Formula  Space group  System  Theory  Remark  Result  experimental value
Rb2Sn2AsBi  P3m1  -  SevenNet-l3i5 (machine-learned potential)  -  G_VRH 6.96 GPa; isotropic Young's modulus in the Voigt–Reuss–Hill (VRH) scheme 18.24 GPa; C11 23.97 GPa; C12 11.05 GPa; C13 11.38 GPa; C33 29.01 GPa  -
V3TaB4  Cm  Imm2-ordered  PBEsol+DMFT  -  largest screened d-shell local moment in the paramagnetic phase 0.074 μB; largest unscreened (instantaneous) d-shell local moment 1.775 μB; quasiparticle mass enhancement 1/Z 1.160  -
IrAsTe  Pca2_1  -2.25% uniaxial strain parallel to [010]  WC  -  average electron effective mass 0.64 m_e  -
ordered Rb1.5K0.5ZnPb  Pm  -1.5% isotropic strain within the (001) plane  CAM-B3LYP  -  theoretical direct gap E_g,dir 2.946 eV  -
ordered Ga4.5In1.5N  P-3m1  -  HSE06  -  average volume per atom 19 Å³/atom  -
Sn3PdAu3  R-3  -  PET-OMat-S (machine-learned potential)  -  E_form -0.2 eV atom⁻¹  -
Mg2Pb3S3Se2  Imm2  -1% biaxial strain in the (001) plane  vdW-DF2  -  theoretical direct gap E_g,dir 0.644 eV  -
CuNiSrSi  P6_3mc  -  MACE-MPA-0 (machine-learned potential)  -  C44 15.20 GPa; Hill-averaged Poisson ratio 0.284; polycrystalline longitudinal sound velocity 4.600 km/s; aggregate shear-wave velocity V_S 2.525 km/s; θ_D from the mean sound velocity 311.8 K  -
La2BaO4  Cmcm  -  PBEsol  -  E_form -3.2 eV atom⁻¹  -
V2MgCaO7  C2  -  PBEsol  without LO-TO splitting  maximum zone-center phonon frequency (no LO-TO splitting) 909 cm-1  -
SrCuAs  I41md  -  PBEsol  -  lowest Γ-point phonon frequency excluding acoustic modes (imaginary reported as negative) 91.30 cm-1  -
In5Ag3  Pmmm  -  PBEsol  without LO-TO splitting  maximum zone-center phonon frequency (no LO-TO splitting) 137 cm-1  -
MgTiHgGa  Pmmm  -  r2SCAN  -  aggregate shear-wave velocity V_S 2.497 km/s; θ_D from the mean sound velocity 317.5 K  -
C10H7F2N3O  P-1  at 1.5 GPa  r²SCAN+D3(BJ)  doubtful  direction-averaged hole mass m_h (harmonic mean) 1.928 m_e  -
AgRu4Ir  P3m1  -  HISS  -  average volume per atom 14 Å³/atom  -
PtSrP6  C2/m  -  sX-LDA  -  average volume per atom 21 Å³/atom  -
ferroelectric orthorhombic hafnia  -  -2.25% uniaxial strain parallel to [001]  mBJ  doubtful  average electron effective mass 2.11 m_e  -
Co4ZnAl3  P4/mmm  -  PBEsol+DMFT  -  largest screened d-shell local moment in the paramagnetic phase 0.118 μB; largest unscreened (instantaneous) d-shell local moment 1.332 μB; quasiparticle mass enhancement 1/Z 1.410  -
CrPd3  I4/mmm  at 10 GPa  r2SCAN  -  magnetic moment 0.8 μB/atom  -
Zr4C2PSe  P-6m2  fixed Ti4C2PSe cell  vdW-DF-cx  -  average DOS within approximately ±0.2 eV of the Fermi level 0.348 states/eV per atom  -
ZnNi4Pt  Cmmm  AFM, alternating (001) planes  PBEsol  -  ΔE relative to the ferromagnetic (FM) start 14.09 meV per Ni atom  -
PbSbNO2  P4/mmm  -  CHGNet 0.3.0 (machine-learned potential)  -  lowest Γ-point phonon frequency excluding acoustic modes (imaginary reported as negative) -272.2 cm-1  -
h-boron nitride  -  -  HSE06@PBE  -  theoretical direct gap E_g,dir 4.851 eV  BN (hexagonal (h-BN), P63/mmc): smallest direct gap = 6.45 eV (film, doped, 300 K, photocurrent excitation spectroscopy)
ordered In0.25Ga0.75Ni  R-3m  -  LDA  -  average DOS within approximately ±0.2 eV of the Fermi level 0.451 states/eV per atom  -